| crystal | symmetry | case | measured | functional | magnetic moment [μB per atom] |
|---|---|---|---|---|---|
| D019 InNi₃ | - | [11̄00] axis strained uniaxially by -1.6% | - | PBEsol | 0.12 |
| cubic Al₂FeMn | Fm3̄m, No. 225 | - | Al2FeMn (alloy, Pm-3m): saturation moment per atom = 0.44 μB (2 K, SQUID) | HSE12s | 1.63 |
| cubic Au₃Cr | Pm3̄m, No. 221 | - | - | AM05 | 1.12 |
| tetragonal Cu₂O₄Si | I4̄2d, No. 122 | biaxial ε∥ = +1.6%, (001) plane | - | LDA+U | 0.29 |
| D03 Mn₃Si | - | [001] axis strained uniaxially by -3.6% | - | AM05+SOC | 0.30 |
| L12 FePd₃ | - | biaxial ε∥ = +1.5%, (110) plane | unstrained FePd3 (Pm-3m): saturation moment per atom = 1.09 μB (experimental moment per formula unit) | PBEsol | 1.08 |
| tetragonal FePdPtTa | I4̄m2, No. 119 | biaxial ε∥ = -1%, (001) plane | - | PBEsol | 0.47 |
| tetragonal Cl₂F₂KV | P4/mmm, No. 123 | - | - | PBEsol+U | 0.33 |
| Ca2FeO3 | Immm | on the lattice of Sr2FeO3 | - | HSE06 | 0.67 |
| defect chalcopyrite Ga₂MnSe₄ | - | (001) biaxial strain, ε∥ = -3.6%, ε⊥ = 0 | - | B3LYP | 0.71 |
| Zn3Y2Mn | P4/mmm | - | - | LDA | 0.53 |
| tetragonal CFe₂ | I4/mcm, No. 140 | constrained to the Fe₂B lattice | unstrained CFe2 (ε): saturation moment per atom = 1.15 μB | HSE06 | 1.94 |